DFT results

According to r²SCAN, InAl2P2As [No. 119] (under biaxial strain of -3% in the (110) plane) has a volume of 22.2 Å³/atom.
At the HSE level, TaNb2HfN4 [No. 25] shows a volume of 10.9 Å³/atom.
According to GGA-PBEsol, Y2ScCuAg2O6 [No. 5] has a volume of 14.9 Å³/atom.
According to optB86b-vdW, tellurium [No. 69] has a volume of 31.0 Å³/atom. Experiment gives Te (P3121) a volume of 33.99 Å³/atom (diffraction).
According to r²SCAN-L, chromium diarsenide [No. 194] has a volume of 17.4 Å³/atom.
At the HSE level, Ba2OsInO6 [Fm-3m] (remark: not the ground state) shows a volume of 13.9 Å³/atom.
According to PET-OMAD-S (machine-learned potential), BaNiSn3 [I4mm] (+2% biaxial strain in the (001) plane) has a volume of 25.4 Å³/atom.
At the MS-PBEl level, ordered Cs0.5K0.5LaO2 [No. 187] shows a volume of 20.4 Å³/atom.
According to Tersoff (force field), 2H-carborundum (under biaxial strain of +1.6% in the (11-20) plane) has a volume of 10.0 Å³/atom. As measured, unstrained SiC (P63mc) has a volume of 10.34 Å³/atom (diffraction).
According to MS1, TaSi2C3 [No. 156] has a volume of 11.7 Å³/atom.
According to LDA, Mg2Pd2Al [Immm] (+1.5% uniaxial strain along [001]) has a volume of 16.9 Å³/atom.
At the r²SCAN+D3(BJ) level, YAlO3 [Pnma] (-1.2% uniaxial strain along [100]) shows a volume of 10.0 Å³/atom. When unstrained YAlO3 (P63/mmc) is measured, the volume is 12.34 Å³/atom (diffraction).
At the PET-MAD-S 1.6+D3(BJ) (machine-learned potential) level, BeCdSe2 [No. 115] shows a volume of 22.0 Å³/atom.
At the BEEF-vdW level, Ca2Pt2Cd [Immm] shows a volume of 23.4 Å³/atom.
According to LDA, YInGaAlN4 [No. 6] has a volume of 13.2 Å³/atom.
At the r²SCAN+SOC level, In3PtSn8 [No. 221] shows a volume of 28.5 Å³/atom.